Computed values

Calculations on K2PdPt3O6 (R-3m) with DFT-HSE06 yield a computed band gap of 0.86 eV.
With DFT-r2SCAN, we obtain for Zr5Be2C5 (R-3m) a magnetization M of 0.00 μ_B/atom.
With r2SCAN+U, we obtain for MnFeO(PO4) (C2/c) a formation energy per atom of -2.19 eV atom⁻¹.
Calculations on dicobalt nitride (Pnnm) with r2SCAN+rVV10 yield a maximum local magnetic moment of 1.06 μB, a μ_0M_s of 0.00 T, a magnitude of the spin polarization at the Fermi level of 0.0 % and an energy gain of the FM state over the most stable alternative spin configuration of -11 meV per magnetic atom.
With HSE06 with spin-orbit coupling, we obtain for Na4BaBi2 (R-3m) a computed band gap of 0.08 eV.
Calculations on Na2Ta2CSb2 (I4/mmm) with DFT-r2SCAN yield a volume of 21.3 Å³/atom.
Calculations on vuorelainenite (MnV2O4) with DFT-PBE yield a maximum local magnetic moment of 3.70 μB, a μ_0M_s of 0.15 T, a magnitude of the spin polarization at the Fermi level of 99 % and an energy gain of the FM state over the most stable alternative spin configuration of -106 meV per magnetic atom. Experimentally, it has an ordered moment of 4.2 μB (for Mn, roughly, at 5 K, by neutron diffraction, on a powder) and a saturation moment per atom of 0.293 μB (spinel).
With r2SCAN+rVV10, we obtain for BaGeF6 (R-3m) a magnetization M of 0.00 μ_B/atom.
With DFT-r2SCAN, we obtain for WCrSi (Cmcm) a magnetization M of 0.00 μ_B/atom.
Calculations on BaY2ZnO5 (Pnma) with DFT-HSE06 yield a computed band gap of 4.71 eV.
Calculations on Heusler ScCu2Ga (Fm-3m) with DFT-PBE yield a volume of 14.9 Å³/atom. In experiments on it, the volume is 14.59 Å³/atom (diffraction).
Calculations on LaGd(NH2)6 (R-3) with r2SCAN+rVV10 (remark: the magnetic order is undecided) yield a maximum local magnetic moment of 6.91 μB, a μ_0M_s of 0.42 T and an energy gain of the FM state over the most stable alternative spin configuration of 0.0 meV per magnetic atom.